Simulation summary

| crystal | symmetry | theory | calculated VBM–CBM gap [eV] | measured |
|---|---|---|---|---|
| ilmenite NaNbO3 | - | HSE06+D3 | 5.79 | NaNbO3 (Pbcm): band gap 3.48 eV |
| rhombohedral In2Se2S | No. 166 | r²SCAN+rVV10 | 0.54 | - |
| orthorhombic Li2WReN4 | No. 51 | r2SCAN | 0.00 | - |
| tetragonal NiIr2ZnGaGe2 | No. 129 | r2SCAN | 0.00 | - |
| yavapaiite-type BaTi(PO4)2 | - | HSE06 | 4.51 | BaTi(PO4)2 (phase not stated): band gap 3.8 eV (298 K) |
| monoclinic Cs15AgPd8I16Cl32 | No. 5 | HSEsol | 1.82 | - |
| orthorhombic Cs2Zn3Se4 | No. 72 | HSE06 | 3.38 | - |
| Y2O2(CN2) | P-3m1 | HSE06 | 5.23 | - |
| tetragonal Mg2ZnO3 | No. 123 | HSE06 | 3.97 | - |
| tetragonal ordered AlSb0.5As0.5 | No. 115 | r²SCAN+rVV10 | 1.25 | - |
| delafossite CuAlO2 | R-3m | r²SCANh | 3.17 | - |
| Ta2Te3O14 | P21/c | r2SCAN | 1.92 | - |
| tetragonal TaVO5 | No. 85 | GW (G0W0 from r²SCAN) | 3.71 | - |
| triclinic Sr4La5In5Ta2O24 | No. 2 | r2SCAN | 3.47 | - |
| La4Ti3O12 | P-1 | HSE06 | 4.39 | La4Ti3O12 (R-3): band gap 3.9 eV (powder, diffuse reflectance) |
| cubic Ba2TiPoO6 | No. 225 | HSE06 | 3.38 | - |